Computed values

Within PBE, BaCd2Sb2 in P-3m1 is found to have a shear modulus (Hill average) of 15.82 GPa, a Young's modulus (Hill average) of 41.26 GPa, an elastic constant C11 of 65.56 GPa, an elastic constant C12 of 21.83 GPa, an elastic constant C13 of 20.98 GPa and an elastic constant C33 of 57.43 GPa.

Within PBE+D3(BJ), AuCuSn2 in P-31m (+1.2% uniaxial strain along [1-100]) is found to have a volume of 21 Å³ per atom.

GeSi3O8 in P2/m (+3% uniaxial strain along [100]) was studied in PBEsol, where its longest distance from Si to its first shell of neighbours equals 1.838 Å and its mean transverse strain equals -0.845 %.

Within PET-OMAD-S (machine-learned potential), Ta2Nb3C5 in R-3m is found to have a formation energy of -0.7 eV per atom.

TlAlSSe in R3m, no. 160 was studied in PBE, where its computed band gap equals 0.0 eV.

Within PBE, V2Se8I in I422, no. 97 (uniaxial strain ∥ [110]: +1.5%, transverse dimensions constant) is found to have an energy relative to the unstrained cell of 0.273 meV/atom and a uniaxial stress, positive in tension of 0.300 GPa.

Within PBE, ScAl2N3 in P3m1, no. 156 (biaxially strained by +2% in the (0001) plane) is found to have an energy relative to the unstrained cell of 10.45 meV/atom and a mean in-plane stress, positive in tension of 6.745 GPa.

Within MACE-MPA-0 (machine-learned potential), MnPtAgAl in F-43m, no. 216 is found to have a lowest optical phonon at the zone centre (negative if imaginary) of 91.94 cm⁻¹.

Hf5C2N3 in C2/m, no. 12 was studied in PBE, where its volume equals 12 Å³ per atom.

RhCu in Cmmm was studied in PBEsol, where its volume equals 13 Å³ per atom.

Within PET-OMat-S+D3(BJ) (machine-learned potential), MgSiN2 in R3m, no. 160 (+3% (0001) biaxial strain, out-of-plane dimension fixed) (remark: without LO-TO splitting) is found to have a highest zone-center phonon frequency of 1002 cm⁻¹. Measurements on unstrained MgSiN2 (wurtzite-derived orthorhombic, Pna21) find a highest zone-centre phonon of 1026 cm⁻¹ (powder, Raman).

FePtAuNi in Pmmm, no. 47 (external pressure of 8 GPa) was studied in PBE, where its volume equals 14 Å³ per atom.

TlInP2 in R3m, no. 160 was studied in MACE-MPA-0 (machine-learned potential), where its formation energy equals 0.0 eV per atom.

Within PBE, TaVO5 in Cm, no. 8 (+1.5% [100] uniaxial strain) is found to have a mean electron effective mass of 3.25 electron masses.

Within r2SCAN, Fe5Co2 in Fmmm (+2.4% biaxial strain in the (001) plane, other dimensions held) is found to have a density of states within about 0.2 eV of the Fermi level of 0.430 states/eV per atom, a spin polarisation near the Fermi level of -41.70 % and a largest spin moment on one atom of 2.737 μB.

Within PET-OMAD-S (machine-learned potential), ordered GaP0.5As0.5 in P3m1, no. 156 (remark: without LO-TO splitting) is found to have a highest zone-center phonon frequency of 337 cm⁻¹.